crystal  symmetry  functional  result  lab value
AsCo5O8  C2/m, No. 12  r2SCANh  r2SCANh band gap 1.30 eV; offset of the lowest direct bandgap above the fundamental bandgap with the r2SCANh hybrid functional 0.00 eV  -
O3V2  C2/c, No. 15  r2SCANh  r2SCANh band gap 1.43 eV; offset of the lowest direct bandgap above the fundamental bandgap with the r2SCANh hybrid functional 0.10 eV  band gap 0.6 eV (at an unstated temperature)
Mg3Fe9O16  P2  r2SCANh  r2SCANh band gap 0.55 eV; offset of the lowest direct bandgap above the fundamental bandgap with the r2SCANh hybrid functional 0.14 eV  -
AlVBO4  Pnma  r2SCANh  r2SCANh band gap 3.97 eV; offset of the lowest direct bandgap above the fundamental bandgap with the r2SCANh hybrid functional 0.13 eV  -
B2GeNiO6  R-3, No. 148  r2SCANh  r2SCANh band gap 5.09 eV; offset of the lowest direct bandgap above the fundamental bandgap with the r2SCANh hybrid functional 0.02 eV  -
FeLa2O6Rh  P21/c, No. 14  r2SCANh  r2SCANh band gap 2.27 eV; offset of the lowest direct bandgap above the fundamental bandgap with the r2SCANh hybrid functional 0.09 eV  -
CrNbVO6  P42nm  r2SCANh  r2SCANh band gap 1.71 eV; offset of the lowest direct bandgap above the fundamental bandgap with the r2SCANh hybrid functional 0.09 eV  -
FeMgO12Sb4  Cmmm, No. 65  r2SCANh  r2SCANh band gap 0.09 eV  -
Ba2CrO6Ru  P-3m1, No. 164  r2SCANh  r2SCANh band gap 1.71 eV; offset of the lowest direct bandgap above the fundamental bandgap with the r2SCANh hybrid functional 0.02 eV  -
F6FeMn  C2/c, No. 15  r2SCANh  r2SCANh band gap 2.08 eV  -
BNiO4Pb  Pnma, No. 62  r2SCANh  r2SCANh band gap 1.07 eV; offset of the lowest direct bandgap above the fundamental bandgap with the r2SCANh hybrid functional 0.12 eV  -
BiNiO3  P-1, No. 2  r2SCANh  r2SCANh band gap 1.36 eV; offset of the lowest direct bandgap above the fundamental bandgap with the r2SCANh hybrid functional 0.27 eV  band gap 1.1 eV (triclinic distorted perovskite, powder, soft X-ray emission and absorption)